Computed values

1. rhombohedral K₂PbGeBr₆ (#146): r²SCAN+rVV10 average volume per atom 35 Å3/atom
2. orthorhombic ScCo₂B₆ (scandium cobalt boride) (#71): r2SCAN meta-GGA average Bader volume per Sc atom 9.8 Å^3, average Bader volume per Co atom 9.0 Å^3, average Bader volume per B atom 7.9 Å^3
3. rhombohedral LaAu₉Bi₂ intermetallic (#166): r2SCAN meta-GGA elastic modulus c11 147 GPa, elastic modulus c12 96.9 GPa, elastic modulus c13 94.6 GPa, elastic modulus c33 145 GPa, elastic modulus c44 15.4 GPa, elastic modulus c14 4.6 GPa
4. trigonal Cs₃Na₂LaF₉ (cesium sodium lanthanum fluoride) (#164): r2SCAN meta-GGA 5d-projected local density of states at the Fermi level per eV per lanthanum atom 0.002, 4f-projected local density of states at the Fermi level per eV per lanthanum atom 0.009, 2p-projected local density of states at the Fermi level per eV per fluorine atom 0.75
5. hexagonal Ti₄Zn₃ intermetallic (#191): r2SCAN meta-GGA principal component of the electric field gradient at the zinc site 3.07 ×10²¹ V/m², Zn-site field-gradient asymmetry parameter 0.57, abs(CQ) for Zn 9.06 MHz, highest nuclear quadrupole resonance frequency of zinc 2.57 MHz
6. tetragonal La₁₄YAl intermetallic (#123): r2SCAN meta-GGA Al 3p orbital occupancy per atom 2.0, occupied Al 3p band centre relative to EF -1.32 eV
7. SrCa2Zn (P4mm): r2SCAN meta-GGA shear modulus of elasticity 13.8 GPa, Young's modulus 34.0 GPa, Poisson's ratio ν 0.23, density ρ 2.69 g/cm³, inverse volume compressibility 21.1 GPa, universal elastic anisotropy index 0.17
8. rhombohedral Ba₄AuBi₂ intermetallic (#166): r²SCAN+rVV10 average QTAIM charge of Ba 1.20 e, average QTAIM charge of Au -1.14 e, average QTAIM charge of Bi -1.83 e
9. cubic V₂RuGa intermetallic (#216): r2SCAN meta-GGA D(EF) 0.34 per eV per atom
10. PtBr (R-3m): r²SCAN with spin–orbit coupling SOC-induced valence-band spin splitting 0.00 meV, linear spin-splitting coefficient for holes 0.00 eV Å, CB spin splitting 0.00 meV, spin-splitting coefficient α for conduction electrons 0.00 eV Å
11. Zr3Al (I4/mmm): r2SCAN meta-GGA spectral extent of optical hyperbolicity 0.00 eV, interband ε2 averaged over 800–2500 nm 48
12. Bi3CrSe6 (P21/m): r²SCAN+rVV10 elastic modulus c11 60.0 GPa, elastic modulus c12 26.0 GPa, elastic modulus c13 20.8 GPa, elastic modulus c22 92.9 GPa, elastic modulus c23 23.2 GPa, elastic modulus c33 51.6 GPa
13. monoclinic RbNaCeO₃ (rubidium sodium cerium oxide) (#11): r2SCAN meta-GGA energy spacing of the two uppermost valence bands 0.04 eV
14. Ag4Zn2Ga (Cmmm): r2SCAN meta-GGA ωp 6.36 eV, square root of the mean-square Fermi velocity 9.40 ×10⁵ m/s, ρ·λ 12.2 ×10⁻¹⁶ Ω m², ħω_p,min 5.22 eV, maximum plasma energy ħω_p 7.35 eV, electrical resistivity times electron mean free path (ρ·λ) for transport along the best axis 9.58 ×10⁻¹⁶ Ω m²
15. cubic Ca₃Ir₄Si₄ (calcium iridium silicide) (#217): r2SCAN meta-GGA Im ε_inter at ħω = 3 eV 7.4, Im ε_inter at ħω = 5 eV 10
16. monoclinic Ta₂VSe₂S₄ (#8): r²SCAN+rVV10 Ta 5d orbital occupancy per atom 3.8, V 3d orbital occupancy per atom 3.8, VBM-referenced center of mass of the occupied V 3d partial DOS -1.69 eV, Se 4p orbital occupancy per atom 4.3, VBM-referenced center of mass of the occupied Se 4p partial DOS -2.55 eV, S 3p orbital occupancy per atom 4.4
17. rhombohedral Zr₂Co₃Ge (zirconium cobalt germanide) (#166): r2SCAN meta-GGA σ_abs/V for a small spherical nanoparticle in water at λ = 400–700 nm 13 μm²/μm³, σ_abs/V for a small spherical nanoparticle in water at λ = 700–1350 nm 4.3 μm²/μm³
18. TmCuAl (P-62m): r2SCAN meta-GGA unscreened Drude plasma frequency ħω_p 4.19 eV, smallest eigenvalue of the unscreened plasma frequency tensor 3.84 eV, first (lowest) plasmon energy 14.75 eV, quasi-static Q_LSPR (−ε1/ε2) at 633 nm 0.11, fraction of incident sunlight absorbed by an opaque specimen 41 %, daylight transmission at 10 nm thickness 24 %
19. trigonal MgCdMnF₆ (magnesium cadmium manganese fluoride) (#163): r²SCAN+U mh* (ab plane) 37 m₀
20. hexagonal ZrRuGa intermetallic (#189): r2SCAN meta-GGA unscreened Drude plasma frequency ħω_p 3.47 eV, smallest eigenvalue of the unscreened plasma frequency tensor 3.24 eV, first (lowest) plasmon energy 16.79 eV, fraction of incident sunlight absorbed by an opaque specimen 46 %, daylight transmission at 10 nm thickness 21 %, spectral extent of optical hyperbolicity 0.00 eV
21. CaSnGe2O6 (C2/c): HSE06 hybrid DFT calculated band gap Eg 2.6 eV
22. orthorhombic gold(I) iodide (AuI) (#67): r²SCAN+rVV10 formation energy per atom 0.0 eV per atom [experiment: AuI (P42/ncm): formation enthalpy = 0 eV/atom (powder, 298.15 K, evaluated thermochemical table)]
23. rhombohedral Cs₃Rb₃CdI₈ (cesium rubidium cadmium iodide) (#166): r²SCAN+rVV10 formation energy per atom -1.5 eV per atom
24. Ga2Cr4O9 (P-3c1): r²SCAN+U shear modulus of elasticity 118 GPa, Young's modulus 304 GPa, Poisson's ratio ν 0.28, density ρ 5.60 g/cm³, inverse volume compressibility 235 GPa, universal elastic anisotropy index 0.04